DFT results

With HSE12s, we obtain for ordered In₀.₅Ga₀.₅ (P4/mmm) a calculated band gap of 0.00 eV.

Calculations on Sr₄SiGeO₈ (F222) with GGA-PBEsol yield a calculated band gap of 3.65 eV.

With r²SCAN, we obtain for HfMoNiSi₂ (hafnium molybdenum nickel silicide) (I4̄m2) a calculated band gap of 0.00 eV.

Calculations on cubic zinc peroxide with r²SCAN+rVV10 yield a calculated band gap of 2.76 eV. Measurements on ZnO2 (Pa-3) find a band gap of 4.6 eV (nanostructure, optical absorption).

Calculations on Zr₃Ti₃Sn₂P (zirconium titanium tin phosphide) (P6̄2m) with HSE yield a calculated band gap of 0.00 eV.

Calculations on Bi₂VO₅ (bismuth vanadium oxide) (Cmc2₁) with LDA yield a calculated band gap of 0.00 eV.

With rVV10, we obtain for W₂SnMoS₈ (tungsten tin molybdenum sulfide) (P3m1) a calculated band gap of 0.00 eV.

With rVV10, we obtain for ZrSnS₂Te₂ (P3m1) (under uniaxial strain of +1.5% in the [112̄0] direction, other dimensions fixed) a calculated band gap of 0.00 eV.

With GGA-PBEsol, we obtain for LaHfNbO₆ (lanthanum hafnium niobium oxide) (P3̄1c) a calculated band gap of 3.80 eV.

With LDA, we obtain for intermetallic W₄Nb₃Mo (Cm) a calculated band gap of 0.00 eV.

Calculations on Sc₂SiGeO₇ (Cm) (biaxially strained by -2.25% in the (001) plane) with MN12-SX yield a calculated band gap of 6.82 eV.

With HSE, we obtain for intermetallic Ba₂CaBi₂ (P3̄m1) a calculated band gap of 0.42 eV.